Mg2ZrO4 (space group Pbam); r²SCAN+D3(BJ); formation enthalpy: -3.23 eV per atom
Sc4HfTiIr6 (space group C2/m), +0.5% biaxial strain in the (100) plane; GGA-PBEsol; near-Fermi-level density of states (DOS, window half-width ≈ 0.4 eV): 0.482 states/eV per atom; E_strained − E_unstrained: 0.790 meV/atom; average in-plane stress (σxx + σyy)/2 (tensile > 0): 1.622 GPa
ZrNiCuIn (space group F-43m); HSE; bulk elastic modulus: 137 GPa
TaMo8 (space group I4/mmm); r²SCAN; cell length a: 9.498 Å; cell length c: 3.165 Å; density: 11.03 g/cm^3; nearest-neighbor distance averaged over all atoms: 2.718 Å; minimum first-shell distance around Ta: 2.767 Å; maximum first-shell bond length around tantalum: 2.767 Å
AuAlSe2 (space group I-42d); r²SCAN+D3(BJ); calculated minimum direct energy gap: 0.634 eV
MgHf4InN2 (space group P-6m2); MS-B86bl; volume: 16.9 Å3/atom
wurtzite-kesterite CZSiS, +2.4% biaxial strain in the (100) plane; r²SCAN+D3(BJ); volume: 18.1 Å3/atom; vs experimental value: unstrained Cu2ZnSiS4 (Pmn21): volume = 18.26 Å³/atom (296 K, diffraction)
BaCuInSi2 (space group I-4m2); LAK (remark: doubtful: it includes the strain energy of another functional's geometry); formation enthalpy: -0.16 eV per atom
ZrMo3S5Te3 (space group P3m1); HSE06+D3(BJ); minimum optical phonon frequency ω_min at the Γ point (imaginary modes negative): 23.24 cm⁻¹
FeIr2Al3 (space group P4/mmm); MS2; near-Fermi-level density of states (DOS, window half-width ≈ 0.2 eV): 0.246 states/eV per atom; maximum local spin moment: 0.000 Bohr magnetons
La2RuPd (space group P4/mmm); r²SCAN; c-axis resistivity–mean free path product: 27.27 10⁻¹⁶ Ω m²
Rb2SBr4I2 (space group C2/m); optB88-vdW (remark: doubtful); electron band mass: 0.25 m_e
Mg2AgPtSb2 (space group P-4m2); MN12-SX; calculated band gap Eg: 0.00 eV
Zr8As3P (space group I4mm); LDA; near-Fermi-level density of states (DOS, window half-width ≈ 0.4 eV): 0.613 states/eV per atom
CaZrHf2O7 (space group C2), +1% biaxial strain in the (001) plane; PET-MAD-S 1.6 (machine-learned potential) (remark: without LO-TO splitting); maximum zone-center phonon frequency (no LO-TO splitting): 831 cm⁻¹
MgZn2SSe2 (space group Cmc2_1); HSE; density: 4.141 g/cm^3; nearest-neighbor distance averaged over all atoms: 2.411 Å; cell length a: 12.04 Å; b-axis lattice constant: 6.978 Å; cell length c: 6.588 Å; average distance from Zn to its 4 nearest neighbors: 2.442 Å
HfZrNiSi3 (space group Amm2); GGA-PBEsol (remark: without LO-TO splitting); maximum zone-center phonon frequency (no LO-TO splitting): 378 cm⁻¹
Li2CuBiS4 (space group I-42m); HSE; calculated band gap Eg: 0.86 eV
Ca2PI (space group P-3m1); TPSS; calculated minimum direct energy gap: 1.492 eV
Al4NP2As (space group P-4m2), on the lattice of Ga4NP2As; GGA-PBEsol (remark: doubtful); mean clamped-ion dielectric constant: 9.543; directionally averaged long-wavelength refractive index: 3.089
La2Rh2AlSi (space group P4mm); HISS (remark: without LO-TO splitting); maximum zone-center phonon frequency (no LO-TO splitting): 337 cm⁻¹
rocksalt zinc monoxide, +1.8% shear strain between [110] and [001]; GGA-PBEsol; minimum optical phonon frequency ω_min at the Γ point (imaginary modes negative): 235.0 cm⁻¹
Ti2Pt2GeSi (space group R3m); PET-OMAD-S (machine-learned potential); c44: 56.90 GPa; ν (Hill average): 0.327; polycrystalline P-wave velocity: 5.093 km s⁻¹; S-wave velocity of the polycrystalline material: 2.580 km s⁻¹; elastic-constant Debye temperature TD: 335.3 K
caesium nitrate (space group Pmmn), +1% biaxial strain in the (100) plane; r²SCAN; low-frequency dielectric constant: 5.8; vs experimental value: unstrained CsNO3 (phase not stated): static permittivity = 9.4 (in the basal plane, 298 K, at 500 kHz)